Computed values

Crystal; Space group; System; measured; Functional; Result
Ga₂Zn₂YNa; P3̄m1; -; -; SevenNet-l3i5 (machine-learned potential); "modulus of rigidity (Hill average) 17.03 GPa; isotropic Young's modulus in the Voigt–Reuss–Hill (VRH) scheme 43.62 GPa; C11 97.42 GPa; C12 34.11 GPa; C13 20.40 GPa; C33 25.75 GPa"
CoMgO₂; Pmmm; -; -; rigid-ion Morse (force field); "modulus of rigidity (Hill average) 97.56 GPa; isotropic Young's modulus in the Voigt–Reuss–Hill (VRH) scheme 244.1 GPa; Voigt-Reuss-Hill Poisson ratio ν_VRH 0.251; vL (polycrystal) 7.650 km s⁻¹; polycrystalline transverse sound velocity 4.410 km s⁻¹; θD from the mean sound velocity 687.5 K"
ordered ScRh₂Sn₀.₅Ge₀.₅; P4/nmm; -; -; r2SCAN; "modulus of rigidity (Hill average) 76.06 GPa; isotropic Young's modulus in the Voigt–Reuss–Hill (VRH) scheme 199.7 GPa; C11 257.1 GPa; C12 133.1 GPa; C13 145.6 GPa; C33 236.9 GPa"
AlPdTi; P6₃/mmc; -; -; EAM (force field); "modulus of rigidity (Hill average) 25.81 GPa; isotropic Young's modulus in the Voigt–Reuss–Hill (VRH) scheme 70.85 GPa; C11 142.4 GPa; C12 80.09 GPa; C13 51.52 GPa; C33 182.3 GPa"
Co₂VTa; P2₁/m; -; -; MACE-MPA-0 (machine-learned potential); "modulus of rigidity (Hill average) 45.34 GPa; isotropic Young's modulus in the Voigt–Reuss–Hill (VRH) scheme 126.5 GPa; Voigt-Reuss-Hill Poisson ratio ν_VRH 0.395; vL (polycrystal) 4.857 km s⁻¹; polycrystalline transverse sound velocity 2.020 km s⁻¹; θD from the mean sound velocity 288.9 K"
LiLaPt2Al2; P-3m1; -; -; PET-MAD-S 1.6 (machine-learned potential); "modulus of rigidity (Hill average) 26.85 GPa; isotropic Young's modulus in the Voigt–Reuss–Hill (VRH) scheme 72.67 GPa; C11 139.7 GPa; C12 76.08 GPa; C13 55.76 GPa; C33 103.5 GPa"
ordered Cd₀.₄Hg₀.₂Zn₀.₄Te; I4̄m2; in the Mg₂HgZn₂Te₅ lattice; -; PET-MAD-S 1.6+D3(BJ) (machine-learned potential); "modulus of rigidity (Hill average) 16.57 GPa; isotropic Young's modulus in the Voigt–Reuss–Hill (VRH) scheme 44.56 GPa; C11 73.93 GPa; C12 26.76 GPa; C13 41.38 GPa; C33 63.08 GPa"
SrCd2N2; P-3m1; -; -; PBEsol; "modulus of rigidity (Hill average) 54.23 GPa; isotropic Young's modulus in the Voigt–Reuss–Hill (VRH) scheme 137.5 GPa; C11 177.4 GPa; C12 59.15 GPa; C13 69.75 GPa; C33 138.6 GPa"
Co₂Fe₇; P3̄m1; -; -; EAM (force field); "modulus of rigidity (Hill average) 76.18 GPa; isotropic Young's modulus in the Voigt–Reuss–Hill (VRH) scheme 200.3 GPa; C11 315.1 GPa; C12 127.0 GPa; C13 97.98 GPa; C33 345.0 GPa"
Pb3GeSe4; R-3m; -; -; PET-OMAD-S (machine-learned potential); "modulus of rigidity (Hill average) 24.75 GPa; isotropic Young's modulus in the Voigt–Reuss–Hill (VRH) scheme 64.00 GPa; C11 82.67 GPa; C12 25.82 GPa; C13 43.83 GPa; C33 71.25 GPa"
HoSCl; Pmmn; -; -; CHGNet 0.3.0+D3(BJ) (machine-learned potential); "modulus of rigidity (Hill average) 10.00 GPa; isotropic Young's modulus in the Voigt–Reuss–Hill (VRH) scheme 26.06 GPa; Voigt-Reuss-Hill Poisson ratio ν_VRH 0.303"
wurtzite HgTe; P6₃mc; -; HgTe (F-43m): shear modulus 14.7 GPa, Young's modulus 39.4 GPa (290 K, Hill average from single-crystal stiffnesses); Stillinger-Weber (force field); "modulus of rigidity (Hill average) 14.44 GPa; isotropic Young's modulus in the Voigt–Reuss–Hill (VRH) scheme 38.89 GPa; C11 62.67 GPa; C12 33.65 GPa; C13 30.61 GPa; C33 65.70 GPa"
Ag₂Co₃Rh; Amm2; -; -; PET-OMat-S (machine-learned potential); "modulus of rigidity (Hill average) 41.11 GPa; isotropic Young's modulus in the Voigt–Reuss–Hill (VRH) scheme 112.7 GPa; Voigt-Reuss-Hill Poisson ratio ν_VRH 0.371; vL (polycrystal) 4.499 km s⁻¹; polycrystalline transverse sound velocity 2.037 km s⁻¹; θD from the mean sound velocity 284.8 K"
Ga₄As₃N; Pm3̄m; -; -; PET-OMat-S (machine-learned potential); "modulus of rigidity (Hill average) 32.71 GPa; isotropic Young's modulus in the Voigt–Reuss–Hill (VRH) scheme 86.20 GPa; C11 155.4 GPa; C12 40.37 GPa; C44 22.01 GPa; Voigt-Reuss-Hill Poisson ratio ν_VRH 0.318"
NbTa₃C₅; Cm; -; -; MACE-MPA-0 (machine-learned potential); "modulus of rigidity (Hill average) 141.9 GPa; isotropic Young's modulus in the Voigt–Reuss–Hill (VRH) scheme 351.8 GPa; Voigt-Reuss-Hill Poisson ratio ν_VRH 0.239; vL (polycrystal) 6.298 km s⁻¹; polycrystalline transverse sound velocity 3.687 km s⁻¹; θD from the mean sound velocity 527.3 K"
ordered Ba₀.₂₅Sr₀.₇₅AuPb; C2/m; -; -; SevenNet-l3i5 (machine-learned potential); "modulus of rigidity (Hill average) 12.99 GPa; isotropic Young's modulus in the Voigt–Reuss–Hill (VRH) scheme 34.89 GPa; Voigt-Reuss-Hill Poisson ratio ν_VRH 0.343; vL (polycrystal) 2.457 km s⁻¹; polycrystalline transverse sound velocity 1.200 km s⁻¹; θD from the mean sound velocity 127.8 K"
ordered SnS₀.₂Te₀.₈; R3̄m; -; -; MACE-MPA-0 (machine-learned potential); "modulus of rigidity (Hill average) 20.28 GPa; isotropic Young's modulus in the Voigt–Reuss–Hill (VRH) scheme 52.13 GPa; C11 66.43 GPa; C12 24.82 GPa; C13 31.80 GPa; C33 54.59 GPa"
GaHf₃C; Pm3̄m; -; -; PET-OMat-S (machine-learned potential); "modulus of rigidity (Hill average) 67.69 GPa; isotropic Young's modulus in the Voigt–Reuss–Hill (VRH) scheme 175.6 GPa; C11 257.6 GPa; C12 87.30 GPa; C44 58.03 GPa; Voigt-Reuss-Hill Poisson ratio ν_VRH 0.297"
YPd; Pm-3m; -; -; MEAM (force field); "modulus of rigidity (Hill average) 45.08 GPa; isotropic Young's modulus in the Voigt–Reuss–Hill (VRH) scheme 118.6 GPa; total-energy difference E − E_Cmcm -219.8 meV/atom; Voigt-Reuss-Hill Poisson ratio ν_VRH 0.316; vL (polycrystal) 4.647 km s⁻¹; polycrystalline transverse sound velocity 2.412 km s⁻¹"
ScCrIr6; P4/mmm; -; -; SevenNet-l3i5 (machine-learned potential); "modulus of rigidity (Hill average) 130.6 GPa; isotropic Young's modulus in the Voigt–Reuss–Hill (VRH) scheme 344.1 GPa; C11 506.4 GPa; C12 168.1 GPa; C13 262.7 GPa; C33 434.7 GPa"
PtPd2Cu9; I4/mmm; I4/mmm order with 67% unlike pairs; -; MACE-MPA-0 (machine-learned potential); "modulus of rigidity (Hill average) 57.40 GPa; isotropic Young's modulus in the Voigt–Reuss–Hill (VRH) scheme 152.3 GPa; maximum zone-centre vibrational frequency of the computational cell 235.5 cm-1; relative energy E_rel (reference: P4/mmm ordering) -2.539 meV/atom; Voigt-Reuss-Hill Poisson ratio ν_VRH 0.327; vL (polycrystal) 4.613 km s⁻¹"
PdK₂S₂; Cmc2₁; -; -; r2SCAN; "modulus of rigidity (Hill average) 14.86 GPa; isotropic Young's modulus in the Voigt–Reuss–Hill (VRH) scheme 39.33 GPa; total-energy difference E − E_Immm 19.45 meV/atom; Voigt-Reuss-Hill Poisson ratio ν_VRH 0.324; vL (polycrystal) 4.145 km s⁻¹"
IrRbS₂; P6₃/mmc; -; -; PET-OMat-S (machine-learned potential); "modulus of rigidity (Hill average) 35.51 GPa; isotropic Young's modulus in the Voigt–Reuss–Hill (VRH) scheme 89.87 GPa; C11 143.9 GPa; C12 49.22 GPa; C13 36.58 GPa; C33 75.45 GPa"
AlZnAg₂Sc₄; R3̄m; -; -; PET-OMat-S (machine-learned potential); "modulus of rigidity (Hill average) 32.14 GPa; isotropic Young's modulus in the Voigt–Reuss–Hill (VRH) scheme 84.46 GPa; C11 133.3 GPa; C12 54.58 GPa; C13 39.61 GPa; C33 147.3 GPa"
CoIr₂W; Cmcm; -; -; MACE-MPA-0 (machine-learned potential); "modulus of rigidity (Hill average) 189.6 GPa; isotropic Young's modulus in the Voigt–Reuss–Hill (VRH) scheme 484.9 GPa; Voigt-Reuss-Hill Poisson ratio ν_VRH 0.279; vL (polycrystal) 5.716 km s⁻¹; polycrystalline transverse sound velocity 3.164 km s⁻¹; θD from the mean sound velocity 438.1 K"
Ru7Ni; Pmmm; -; -; MACE-MPA-0 (machine-learned potential); "modulus of rigidity (Hill average) 176.8 GPa; isotropic Young's modulus in the Voigt–Reuss–Hill (VRH) scheme 441.4 GPa; Voigt-Reuss-Hill Poisson ratio ν_VRH 0.248; vL (polycrystal) 6.733 km s⁻¹; polycrystalline transverse sound velocity 3.898 km s⁻¹; θD from the mean sound velocity 538.8 K"
BaSeI; Immm; -; -; PET-MAD-S 1.6 (machine-learned potential); "modulus of rigidity (Hill average) 8.46 GPa; isotropic Young's modulus in the Voigt–Reuss–Hill (VRH) scheme 21.92 GPa; Voigt-Reuss-Hill Poisson ratio ν_VRH 0.296; vL (polycrystal) 2.527 km s⁻¹; polycrystalline transverse sound velocity 1.360 km s⁻¹; θD from the mean sound velocity 130.5 K"
Cs4Pd2Te3Se; Cmc21; Cm order with 50% unlike pairs; -; MACE-MPA-0 (machine-learned potential); "modulus of rigidity (Hill average) 6.03 GPa; isotropic Young's modulus in the Voigt–Reuss–Hill (VRH) scheme 16.40 GPa; maximum zone-centre vibrational frequency of the computational cell 180.9 cm-1; relative energy E_rel (reference: Pm ordering) 1.131 meV/atom; Voigt-Reuss-Hill Poisson ratio ν_VRH 0.361; vL (polycrystal) 2.297 km s⁻¹"
ordered Cd₀.₈Zn₀.₂S₀.₆Te₀.₄; Cm; -; -; Stillinger-Weber (force field); "modulus of rigidity (Hill average) 31.45 GPa; isotropic Young's modulus in the Voigt–Reuss–Hill (VRH) scheme 79.80 GPa; Voigt-Reuss-Hill Poisson ratio ν_VRH 0.269; vL (polycrystal) 4.334 km s⁻¹; polycrystalline transverse sound velocity 2.437 km s⁻¹; θD from the mean sound velocity 268.5 K"
Cr₅Nb₃; Im3̄m; -; -; PET-OMat-S (machine-learned potential); "modulus of rigidity (Hill average) 65.34 GPa; isotropic Young's modulus in the Voigt–Reuss–Hill (VRH) scheme 176.4 GPa; C11 327.8 GPa; C12 129.7 GPa; C44 49.17 GPa; Voigt-Reuss-Hill Poisson ratio ν_VRH 0.350"
ordered CuAl₀.₅Ga₀.₅S₀.₅Se₁.₅; P1; -; -; PET-MAD-S 1.6 (machine-learned potential); "modulus of rigidity (Hill average) 29.81 GPa; isotropic Young's modulus in the Voigt–Reuss–Hill (VRH) scheme 78.05 GPa; Voigt-Reuss-Hill Poisson ratio ν_VRH 0.309; vL (polycrystal) 4.690 km s⁻¹; polycrystalline transverse sound velocity 2.466 km s⁻¹; θD from the mean sound velocity 298.2 K"
Pt₅Lu₂Si₂; P4/mmm; -; -; PET-OMat-S (machine-learned potential); "modulus of rigidity (Hill average) 58.01 GPa; isotropic Young's modulus in the Voigt–Reuss–Hill (VRH) scheme 155.8 GPa; C11 216.2 GPa; C12 112.5 GPa; C13 147.1 GPa; C33 260.0 GPa"